{"formula": "Nb2Ta2Co6AgIr", "sg": "R3m", "case": "m/n superlattice, m = 1, n = 1", "xc": "PBEsol", "atomic volume [Å³/atom]": 13.3}
{"formula": "Sc2AlGaN4", "sg": "Pm", "case": "1 + 1 superlattice", "xc": "PBEsol", "electron effective mass [mₑ]": 0.34}
{"formula": "ordered Mg0.25Hg0.25Cd0.5Se", "sg": "P2221", "case": "m/n superlattice, m = 2, n = 2", "xc": "BLYP", "atomic volume [Å³/atom]": 30.3}
{"formula": "ordered GaP0.5As0.5", "sg": "Cm", "xc": "PET-OMAD-S (machine-learned potential)", "atomic volume [Å³/atom]": 21.4}
{"formula": "Fe2CoAl4", "sg": "I4/mmm", "xc": "OFR2", "remark": "doubtful: the average over energy may be far from the value at the Fermi level itself, and can even change the other way", "electronic density of states near the Fermi level (within about 0.4 eV) [states/eV per atom]": 0.743}
{"formula": "NiIn2", "sg": "I4/mcm", "xc": "HSE06", "remark": "doubtful: it includes the strain energy of another functional's geometry", "formation energy per atom [eV per atom]": -0.20}
{"formula": "ordered Ca2Pt2Zn0.5Cd0.5", "sg": "Pmmn", "case": "m/n superlattice, m = 2, n = 2", "xc": "r2SCAN+SOC", "theoretical bandgap [eV]": 0.00}
{"formula": "BaCaHg2Ge2", "sg": "P-6m2", "case": "2 + 2 superlattice", "xc": "r2SCAN", "remark": "doubtful", "electronic density of states near the Fermi level (within about 0.4 eV) [states/eV per atom]": 0.191}
{"formula": "RbCuC2", "sg": "P42/mmc", "xc": "HSE06", "remark": "doubtful", "harmonic mean of the directional hole effective masses [mₑ]": 1.224}
{"formula": "LaCoCuSi2", "sg": "P4/nmm", "xc": "PET-OMat-S (machine-learned potential)", "atomic volume [Å³/atom]": 16.6}
{"formula": "hexagonal CdS", "xc": "r2SCAN", "bulk modulus [GPa]": 61, "lab value": "bulk modulus = 62 GPa (wurtzite, 298 K)"}
{"formula": "lautite (CuAsS)", "sg": "Pnma", "xc": "r2SCAN", "unit cell dimension a [Å]": 11.34, "unit-cell parameter b [Å]": 3.770, "cell parameter along the c axis [Å]": 5.409, "density ρ [g cm⁻³]": 4.899, "mean nearest-neighbour distance [Å]": 2.270, "avg. distance from Cu to its 4 NNs [Å]": 2.308, "lab value": "a = 11.356, b = 3.754, c = 5.453 Å (diffraction, on the paper's own axes); CuAsS (lautite, Pna21): density = 4.9 g/cm³ (measured)"}
{"formula": "ordered Mg0.5Cd0.5Te", "sg": "P4/mmm", "xc": "r2SCAN", "unit cell dimension a [Å]": 4.258, "cell parameter along the c axis [Å]": 6.037, "density ρ [g cm⁻³]": 5.946, "mean nearest-neighbour distance [Å]": 3.011, "avg. distance from Te to its 6 NNs [Å]": 3.013}
{"formula": "Hf3Ti3Te4Se2", "sg": "R32", "case": "1 + 1 superlattice", "xc": "r2SCAN", "density ρ [g cm⁻³]": 8.858, "mean nearest-neighbour distance [Å]": 2.753, "unit cell dimension a [Å]": 6.311, "cell parameter along the c axis [Å]": 21.97, "avg. distance from Hf to its 6 NNs [Å]": 2.833, "avg. distance from Ti to its 6 NNs [Å]": 2.748}
{"formula": "NaCuMnTeSe", "sg": "P3m1", "case": "m/n superlattice, m = 2, n = 2", "xc": "BEEF-vdW", "maximum spin magnetic moment on a single atom [μB]": 4.245}
{"formula": "AuAg", "sg": "R-3m", "xc": "vdW-DF3-opt1", "atomic volume [Å³/atom]": 17.0}
{"formula": "CuNiAlB2", "sg": "Cmmm", "case": "m/n superlattice, m = 1, n = 1", "xc": "SCAN", "electronic density of states near the Fermi level (within about 0.4 eV) [states/eV per atom]": 0.260}
{"formula": "ordered Na0.5Li0.5ScS2", "sg": "P3m1", "case": "m/n superlattice, m = 1, n = 1", "xc": "PBEsol", "onset of the high-absorption region (α ≥ 10/μm) [eV]": 2.405, "R at 589 nm [%]": 29.56, "refractive index n (λ = 589 nm)": 3.383, "extinction coefficient k at 589 nm": 0.007, "refractive index n (λ = 193 nm)": 1.684, "extinction coefficient k at 193 nm": 1.690}
{"formula": "La2Ni2Au", "sg": "Cmmm", "xc": "PBEsol", "electronic density of states near the Fermi level (within about 0.4 eV) [states/eV per atom]": 0.749}
{"formula": "HfRuSi", "sg": "P-6m2", "xc": "MACE-MPA-0 (machine-learned potential)", "bulk modulus [GPa]": 162}
{"formula": "Ir2GaGe", "sg": "P21/c", "case": "m/n superlattice, m = 2, n = 2", "xc": "PBEsol", "theoretical bandgap [eV]": 0.00}
{"formula": "ordered Hf0.5Zr0.5GaSn2", "sg": "Cmmm", "case": "m/n superlattice, m = 1, n = 1", "xc": "r2SCAN", "density ρ [g cm⁻³]": 8.551, "mean nearest-neighbour distance [Å]": 3.017, "unit cell dimension a [Å]": 6.052, "unit-cell parameter b [Å]": 9.384, "cell parameter along the c axis [Å]": 6.045, "avg. distance from Zr to its 12 NNs [Å]": 3.126}
{"formula": "Zr2Ta2SeSTe6", "sg": "P3m1", "case": "2 + 2 superlattice", "xc": "rev-vdW-DF2", "atomic volume [Å³/atom]": 26.7}
{"formula": "AgRuRh2Co2", "sg": "Pm", "case": "m/n superlattice, m = 2, n = 2", "xc": "PBEsol", "atomic volume [Å³/atom]": 13.1}
{"formula": "MnFeB", "sg": "P4/mbm", "case": "m/n superlattice, m = 1, n = 1", "xc": "PBEsol+DMFT", "largest screened d-shell local moment in the paramagnetic phase [μB]": 0.649, "highest instantaneous on-site magnetic moment of the d electrons [μB]": 2.028, "quasiparticle mass enhancement 1/Z": 1.771}
{"formula": "ordered ScHf2As0.5P0.5", "sg": "C2/m", "case": "m/n superlattice, m = 2, n = 2", "xc": "r2SCAN", "electronic density of states near the Fermi level (within about 0.4 eV) [states/eV per atom]": 0.742}
{"formula": "BaSrFeRuO6", "sg": "F-43m", "case": "m/n superlattice, m = 1, n = 1", "xc": "OFR2", "remark": "not the ground state", "magnetic moment per atom [μ_B/atom]": 0.47}
{"formula": "CdSiAsP", "sg": "I212121", "case": "m/n superlattice, m = 1, n = 1", "xc": "PBEsol", "electron effective mass [mₑ]": 0.21}
{"formula": "Ti4CrWGa4", "sg": "P4/m", "xc": "LDA", "remark": "doubtful: it includes the strain energy of another functional's geometry", "formation energy per atom [eV per atom]": -0.30}
{"formula": "SrCaMgH6", "sg": "P-3m1", "case": "2 + 2 superlattice", "xc": "HSE06", "remark": "doubtful", "electron effective mass [mₑ]": 0.44}
{"formula": "ordered Ta0.5Nb0.5S2", "sg": "R3m", "case": "m/n superlattice, m = 1, n = 1", "xc": "HSE06+D3(BJ)", "electronic density of states near the Fermi level (within about 0.4 eV) [states/eV per atom]": 0.434, "Voigt–Reuss–Hill shear modulus [GPa]": 48.92, "Hill Young's modulus EH [GPa]": 117.3, "elastic stiffness constant C11 [GPa]": 217.6, "elastic stiffness constant C12 [GPa]": 54.62, "elastic stiffness constant C13 [GPa]": 10.27}
{"formula": "KInAs", "sg": "C2/m", "xc": "r2SCAN", "harmonic mean of the directional hole effective masses [mₑ]": 0.732}